{"compound": "tetragonal AlCd2NaS4", "space_group": "I-42m, tetragonal", "method": "MACE-MPA-0 (machine-learned potential)", "remark": "without LO-TO splitting", "ω_max(Γ) [1/cm]": 414}
{"compound": "wurtz-kesterite copper zinc silicon sulfide", "method": "PET-OMat-S (machine-learned potential)", "volume [Å³/atom]": 18.4, "experimental value": "Cu2ZnSiS4 (Pmn21): volume = 18.26 Å³/atom (296 K, diffraction)"}
{"compound": "tetragonal Al4ScAs5", "space_group": "I-4, tetragonal", "system": "on the lattice of GaAl4As5", "method": "GGA-PBEsol", "static dielectric constant ε_0": 12.0}
{"compound": "cubic SnCu4Ca", "space_group": "F-43m, cubic", "method": "r²SCAN", "lowest optical-branch frequency at the BZ center (negative for an imaginary mode) [1/cm]": 102.5}
{"compound": "monoclinic Sc3Se2S2", "space_group": "C2/m, monoclinic", "method": "LDA (VWN)", "density of states within about 0.2 eV of the Fermi energy [states/eV per atom]": 0.302}
{"compound": "NaLiSrSiO4", "space_group": "I-4", "system": "-3% biaxial strain in the (001) plane, other dimensions held", "method": "r²SCAN", "calculated minimum direct band gap [eV]": 6.160}
{"compound": "Y3Ir2Pd", "space_group": "P4/mmm", "method": "GGA-PBEsol", "lowest optical-branch frequency at the BZ center (negative for an imaginary mode) [1/cm]": 61.86, "phonon contribution to the c-axis resistivity at room temperature [micro-ohm cm]": 8.748, "electronic mean free path at room temperature [nm]": 13.04}
{"compound": "Ga3AlP3As", "space_group": "Amm2", "method": "MS0", "volume [Å³/atom]": 21.1}